First-principles data

## wurtzite ZnSe (P6_3mc)
PET-OMat-S (machine-learned potential) results
volume: 23.6 Å³/atom
lab value: volume = 22.39 Å³/atom (diffraction)

## Al3BiO6 (R3)
HSE06@PBE results
computed widest gap near the Fermi level: 3.825 eV
computed gap between filled and empty levels: 3.825 eV

## LiCoF4 (P21/c), (010) surface, 9.6 Å film
r²SCAN results
remark: not the ground state
net magnetic moment: 0.67 μB/atom

## Ta3ZrSi2 (Pmc2_1), neutral Zr on the Ta site (ZrTa) (next to 4 Si, 7 Ta and 4 Zr), 24-atom simulation cell, with respect to the elemental phases
PET-MAD-S 1.6 (machine-learned potential) results
formation energy: -0.24 eV

## TiHf3O8 (I-42m), neutral O vacancy (VO) (3-fold site), 24-atom simulation cell, with respect to the elemental phases
LDA results
formation energy: 6.57 eV

## SnPbSe2 (R-3m), substitutional Bi impurity at the Pb site (BiPb), 1 of 7 replaced
r²SCAN results
remark: doubtful: it includes the strain energy of another functional's geometry
substitution energy: 1.27 eV

## Ga4P2NAs (Ima2)
MACE-MPA-0 (machine-learned potential) results
volume: 19.0 Å³/atom

## BiSnSbTe4 (P2_1/m)
PBE results
computed band gap: 0.22 eV